{"formula": "Li2AuAs", "sg": "Fm-3m", "xc": "PW91", "formation energy from the elements [eV per atom]": -0.51}
{"formula": "Al5Cu4Pt3", "sg": "Cmm2, no. 35", "xc": "SevenNet-0 (machine-learned potential)", "remark": "doubtful: it relaxed to a cell whose proportions differ from the given one's by over 8%", "formation energy from the elements [eV per atom]": -0.34}
{"formula": "VMn", "sg": "P-6m2, no. 187", "xc": "DFT (PBEsol)", "formation energy from the elements [eV per atom]": 0.20}
{"formula": "LiLaW2O8", "sg": "I-4", "xc": "RPBE", "remark": "doubtful: it includes the strain energy of another functional's geometry", "formation energy from the elements [eV per atom]": -2.45}
{"formula": "Pd2GeSi", "sg": "P4mm, no. 99", "xc": "PET-OMat-S (machine-learned potential)", "formation energy from the elements [eV per atom]": -0.43}
{"formula": "Ta4VFe5B5", "sg": "Pmmn", "xc": "DFT (PBE)", "formation energy from the elements [eV per atom]": -0.58}
{"formula": "Bi3SbTe6", "sg": "R3m, no. 160", "xc": "vdW-DF-cx", "formation energy from the elements [eV per atom]": -0.22}
{"formula": "Zn4LaLiGe4", "sg": "P4mm, no. 99", "xc": "SevenNet-0 (machine-learned potential)", "formation energy from the elements [eV per atom]": -0.30}
{"formula": "Ti2LuCsO6", "sg": "Amm2, no. 38", "xc": "DFT (r2SCAN)", "formation energy from the elements [eV per atom]": -3.11}
{"formula": "Mn2RhBa3O9", "sg": "R3m, no. 160", "xc": "DFT (PBE)", "remark": "doubtful: it includes the strain energy of another functional's geometry", "formation energy from the elements [eV per atom]": -2.07}
{"formula": "HgSbSe2", "sg": "R-3m", "xc": "SevenNet-0 (machine-learned potential)", "formation energy from the elements [eV per atom]": -0.13}
{"formula": "Ni6TaHf", "sg": "P-6m2, no. 187", "xc": "MACE-MPA-0 (machine-learned potential)", "formation energy from the elements [eV per atom]": -0.44}
{"formula": "InGaSe2", "sg": "R3m", "xc": "PBE+D3(BJ)", "formation energy from the elements [eV per atom]": -0.49}
{"formula": "chalcopyrite GaAgSe2", "experimental value": "formation enthalpy -239.4 kJ/mol, or -0.6203 eV/atom (298 K, EMF)", "xc": "PBEsol+D3", "remark": "doubtful: it includes the strain energy of another functional's geometry", "formation energy from the elements [eV per atom]": -0.41}
{"formula": "VB2", "sg": "P6_3/mmc, no. 194", "experimental value": "VB2 (P6/mmm): formation enthalpy -212 kJ/mol (at 298 K, by solute-solvent drop calorimetry)", "xc": "DFT (PBE)", "formation energy from the elements [eV per atom]": -0.63}
{"formula": "ZrHfGe2O8", "sg": "Cm, no. 8", "xc": "DFT (PBEsol)", "formation energy from the elements [eV per atom]": -2.51}
{"formula": "PbSrNF", "sg": "R3m", "xc": "SevenNet-0 (machine-learned potential)", "remark": "doubtful: it relaxed to a cell whose proportions differ from the given one's by over 8%", "formation energy from the elements [eV per atom]": -1.41}
{"formula": "MoCr2Sn6", "sg": "C222", "xc": "DFT (r2SCAN)", "remark": "not the ground state; doubtful: it includes the strain energy of another functional's geometry", "formation energy from the elements [eV per atom]": 0.30}
{"formula": "ZnMgCd2Se4", "sg": "P222_1, no. 17", "xc": "PBE+D3", "formation energy from the elements [eV per atom]": -0.78}
{"formula": "scacchite (MnCl2)", "experimental value": "formation enthalpy -481.4 kJ/mol, or -1.663 eV/atom (298 K, quoted from the National Bureau of Standards tables)", "xc": "PBE+D2", "remark": "not the ground state", "formation energy from the elements [eV per atom]": -1.15}
{"formula": "GaAg2Tb", "sg": "Fm-3m, no. 225", "xc": "DFT (PBEsol)", "formation energy from the elements [eV per atom]": -0.31}
{"formula": "Ni4CoB2Si", "sg": "I4/mcm, no. 140", "xc": "DFT (PBE)", "formation energy from the elements [eV per atom]": -0.34}
{"formula": "TaZrC", "sg": "P3m1", "xc": "DFT (PBEsol)", "remark": "doubtful: it includes the strain energy of another functional's geometry", "formation energy from the elements [eV per atom]": -0.58}
{"formula": "ReTaS2Se2", "sg": "P3m1, no. 156", "xc": "PET-OMat-S (machine-learned potential)", "remark": "doubtful: it includes the strain energy of another functional's geometry", "formation energy from the elements [eV per atom]": -0.54}
{"formula": "CoRh", "sg": "P-6m2", "xc": "LAK", "remark": "doubtful: it includes the strain energy of another functional's geometry", "formation energy from the elements [eV per atom]": -0.05}
{"formula": "Ni3Ag3In2", "sg": "Pm", "xc": "PET-OMat-S (machine-learned potential)", "formation energy from the elements [eV per atom]": 0.05}
{"formula": "BaCaZr2O6", "sg": "P4/mmm", "xc": "DFT (PBEsol)", "formation energy from the elements [eV per atom]": -3.28}
{"formula": "Gd3LaO6", "sg": "P3m1, no. 156", "xc": "MACE-MPA-0 (machine-learned potential)", "formation energy from the elements [eV per atom]": -3.58}
{"formula": "CdNa2SiO4", "sg": "C222_1, no. 20", "xc": "DFT (PBEsol)", "formation energy from the elements [eV per atom]": -2.07}
{"formula": "MoSi2C3", "sg": "P3m1", "xc": "PW91", "remark": "doubtful: it includes the strain energy of another functional's geometry", "formation energy from the elements [eV per atom]": 0.00}
{"formula": "HfGeO4", "sg": "Pmmm", "xc": "DFT (PBE)", "formation energy from the elements [eV per atom]": -2.49}
{"formula": "Au2Cu2InSb", "sg": "I4mm", "xc": "DFT (PBEsol)", "formation energy from the elements [eV per atom]": -0.09}